{"compound": "tetragonal Mg4O3S", "space_group": "I-42m", "system": "at 12 GPa", "method": "HISS", "theoretical band gap [eV]": 6.30}
{"compound": "Na2CdSiSe4", "space_group": "I-42m", "method": "r2SCAN+D3(BJ)", "hole mass (harmonic mean over directions) [m_e]": 0.892}
{"compound": "orthorhombic MoV2O8", "space_group": "Cmm2", "method": "PET-OMat-S (machine-learned potential)", "volume [Å³ per atom]": 13.9, "measured": "volume = 13.18 Å³/atom (diffraction)"}
{"compound": "CdZn2STe2", "space_group": "I-4m2", "system": "+3% uniaxial strain along [001], other dimensions held", "method": "vdW-DF-C09", "lowest optical phonon at the zone centre (negative if imaginary) [cm⁻¹]": 31.28}
{"compound": "monoclinic AlAuS2", "space_group": "P2/c", "method": "HSE06", "remark": "without LO-TO splitting", "top optical phonon [cm⁻¹]": 445}
{"compound": "Hf2TaCN", "space_group": "R3m", "method": "PET-MAD-S 1.6 (machine-learned potential)", "remark": "without LO-TO splitting", "top optical phonon [cm⁻¹]": 588}
{"compound": "monoclinic SnMgLi2Se2Te2", "space_group": "C2", "method": "HSE06", "theoretical smallest direct gap [eV]": 2.121, "hole mass (harmonic mean over directions) [m_e]": 0.664}
{"compound": "Fe3Pb", "space_group": "P63/mmc", "method": "LDA", "net moment [μB per atom]": 1.63}
{"compound": "hexagonal MoHfB4", "space_group": "P6/mmm", "method": "PET-OMAD-S (machine-learned potential)", "shear modulus (Hill average) [GPa]": 185.3, "Young's modulus (Hill average) [GPa]": 448.6, "elastic constant C11 [GPa]": 538.9, "elastic constant C12 [GPa]": 88.56, "elastic constant C13 [GPa]": 184.4, "elastic constant C33 [GPa]": 348.1}
{"compound": "ScIn3Ga2N6", "space_group": "P3m1", "method": "PBEsol", "remark": "doubtful", "mean electronic relative permittivity": 7.519, "long-wavelength refractive index (mean over directions)": 2.742}
{"compound": "orthorhombic ordered Si0.5Ge0.125Sn0.375", "space_group": "Pmm2", "system": "under biaxial strain of +0.8% in the (010) plane", "method": "HSE06", "remark": "doubtful", "theoretical band gap [eV]": 0.23}
{"compound": "tetragonal NiNb5", "space_group": "P4/mmm", "method": "HSEsol", "remark": "without LO-TO splitting", "top optical phonon [cm⁻¹]": 239}
{"compound": "tetragonal Mn3Nb2Ti", "space_group": "P4/mmm", "system": "uniaxial strain ε = +0.5% along [100]", "method": "r2SCAN", "net moment [μB per atom]": 0.08}
{"compound": "Ti3Ni2Ga", "space_group": "P4/mmm", "method": "r2SCAN", "energy of formation [eV per atom]": -0.40}
{"compound": "InGaSTe", "space_group": "P-3m1", "method": "HSE06+D3(BJ)", "theoretical smallest direct gap [eV]": 0.505, "hole mass (harmonic mean over directions) [m_e]": 0.259}
{"compound": "A15 AuTa3", "system": "uniaxial strain ε = +1% along [001]", "method": "PBEsol", "lowest optical phonon at the zone centre (negative if imaginary) [cm⁻¹]": 70.77}
{"compound": "tetragonal ZnRuTiHf", "space_group": "I4/mmm", "method": "HISS", "bulk modulus [GPa]": 171}
{"compound": "tetragonal Cu3Ag5", "space_group": "P4/mmm", "system": "uniaxial strain ε = -0.75% along [110]", "method": "EAM (force field)", "remark": "without LO-TO splitting", "top optical phonon [cm⁻¹]": 235}
{"compound": "fluorite-type cobalt disilicide", "system": "under biaxial strain of +2% in the (001) plane", "method": "r2SCAN", "theoretical band gap [eV]": 0.00}
{"compound": "SrMn2C2", "space_group": "I4/mmm", "method": "HSE06", "transverse speed of sound in a polycrystal [km/s]": 3.358, "elastic Debye temperature [K]": 466.9}
{"compound": "cubic ZnNaRb2F6", "space_group": "Fm-3m", "method": "r2SCAN", "lowest optical phonon at the zone centre (negative if imaginary) [cm⁻¹]": 93.45}
{"compound": "tetragonal AgAcOSe", "space_group": "P4/nmm", "system": "under biaxial strain of +0.5% in the (110) plane", "method": "WC", "theoretical smallest direct gap [eV]": 0.841}
{"compound": "silicon-III", "system": "under biaxial strain of +1% in the (111) plane", "method": "HSEsol", "volume [Å³ per atom]": 18.1, "measured": "unstrained Si (Ia-3): volume = 18.26 Å³/atom (diffraction)"}
{"compound": "monoclinic ordered Cd0.25Hg0.5Zn0.25Te", "space_group": "Pm", "method": "r2SCAN", "mean electron mass [electron masses]": 0.04}